DFT results

rev-vdW-DF2 run on B3PAs2 (Imm2), (100) biaxial strain, ε = +2.4% (remark: without LO-TO splitting) finished: ω_max(Γ) = 710 cm^-1
DFT (r2SCAN) run on SnAl2BaO6 (R32) finished: volume = 11.0 Å³ per atom
vdW-DF2 run on Zn2MgO3 (Imm2), -2.4% axial strain in the [001] direction finished: calculated lowest direct bandgap = 1.608 eV [observed: Zn2MgO3 (alloy, P63mc): band gap = 3.99 eV (film, optical transmission)]
SevenNet-l3i5 (machine-learned potential) run on In2O3 (C2/m) finished: volume = 13.8 Å³ per atom [observed: In2O3 (R-3c): volume = 12.61 Å³/atom (diffraction)]